Simulation summary

When Rb₂SeCl₆ (Fm3̄m) is calculated with r2SCAN meta-GGA, the lattice constant a is 10.08 Å, the mass per unit volume is 3.001 g/cm^3 and the average distance from each atom to its closest neighbor is 2.673 Å. In the lab, it shows a = 10 Å (K2PtCl6 type (J1_1)) and a density of 3.07 g/cm³ (cubic I1_1).

We ran MACE-MPA-0+D3(BJ) (machine-learned potential) on PbSrSb₂O₄Cl₂ (Amm2) and found that its Hill shear modulus is 25.90 GPa, its E_VRH is 66.85 GPa, its Poisson's ratio from the Hill-averaged bulk and shear moduli is 0.291, its polycrystalline longitudinal elastic wave velocity vl is 3.850 km/s, its polycrystalline shear wave velocity is 2.091 km/s and its Debye temperature (elastic) is 260.9 K.

We ran rSCAN on AlP₃ (R3̄m) and found that its density of states within about 0.2 eV of the Fermi energy is 0.053 states/eV per atom.

When ZrRuFeSn (F-43m) is calculated with DFT (PBEsol) (remark: without LO-TO splitting), the highest phonon wavenumber at q = 0 (without LO–TO splitting) is 225 cm-1.

When Sn4S2Se5Te (P3m1) is calculated with r²SCAN+rVV10, the lowest zone-center optical phonon frequency (negative if imaginary) is 14.73 cm-1.

We ran vdW-DF-cx on IrCuZn4Si2 (P-6m2) and found that its ΔEf is -0.15 eV per atom.

When Cu₃SbS₄ (P4̄3m) is calculated with r2SCAN meta-GGA, the volume per atom is 19.4 Å³/atom. As measured, Cu3SbS4 (I-42m) has a volume of 19.49 Å³/atom (diffraction).

When LaZnSn2 (P4/nmm) is calculated with DFT (PBEsol), the calculated Eg is 0.00 eV.

When Mg2Sn2PAs3 (C2) is calculated with LAK, the electron effective mass m* is 0.13 mₑ.

We ran HSE06 hybrid DFT on AlFe₃ (Fm3̄m) (remark: doubtful: the run may have ended in a false, metastable or unconverged electronic or spin state; without LO-TO splitting) and found that its highest phonon wavenumber at q = 0 (without LO–TO splitting) is 274 cm-1.

When InAl₃Se₄ (Pm3̄m) (+1.6% [110] uniaxial strain) is calculated with DFT-LDA (remark: doubtful), the density of states within about 0.2 eV of the Fermi energy is 0.493 states/eV per atom.

We ran r2SCAN meta-GGA on In₂SbP (Cm) and found that its maximum phonon frequency at Γ (simulation cell) is 298.8 cm-1 and its E_mix (ref. InSb and InP, both P63mc) is 54.04 meV atom⁻¹.

We ran DFT (PBEsol) on GaNb₂C MAX phase (P6₃/mmc) (ε_biax = +1.5% in the (0001) plane) and found that its lowest zone-center optical phonon frequency (negative if imaginary) is 83.74 cm-1.

We ran DFT (PBEsol) on Zn₂Mg₂STe₂Se (Pm) and found that its electron effective mass m* is 0.15 mₑ.

When CuPt-ordered InGaP2 (R3m) (+3% biaxial strain in the (10-10) plane) is calculated with PET-OMat-S+D3(BJ) (machine-learned potential), the volume per atom is 23.8 Å³/atom.

We ran r2SCAN meta-GGA on Cd₅Zn₂Te₇ (Imm2) and found that its volume per atom is 33.2 Å³/atom.

We ran SevenNet-0+D3(BJ) (machine-learned potential) on BiSbSTe₂ (Cm) and found that its volume per atom is 29.8 Å³/atom.

We ran HISS on Ge₃C (R3m) (-2.25% [112̄0] uniaxial strain) and found that its calculated Eg is 0.00 eV.

We ran HSE06 hybrid DFT on RuIrNi2Al4 (Pmm2) and found that its density of states within about 0.2 eV of the Fermi energy is 0.299 states/eV per atom.

We ran HSE06 hybrid DFT on TaZr₃C₂N₂ (R3̄m) (ε_biax = +1.5% in the (0001) plane) and found that its calculated Eg is 0.00 eV.

We ran MACE-MPA-0 (machine-learned potential) on Sn₂Cd₂LaBa (P3̄m1) and found that its volume per atom is 31.3 Å³/atom.

We ran r²SCAN+D3(BJ) on orthorhombic perovskite InYO₃ (+1.6% biaxial strain parallel to (010), zero out-of-plane strain) and found that its lowest zone-center optical phonon frequency (negative if imaginary) is -34.28 cm-1, its orientationally averaged electronic relative permittivity εr,∞ is 4.265 and its n_avg (long-wavelength limit, mean over directions) is 2.065.

We ran PET-MAD-S 1.6 (machine-learned potential) on ZrV2C2 (R-3m) and found that its volume per atom is 11.8 Å³/atom.

We ran r²SCAN-L on ZrSc₂Mg (P4mm) and found that its volume per atom is 23.4 Å³/atom.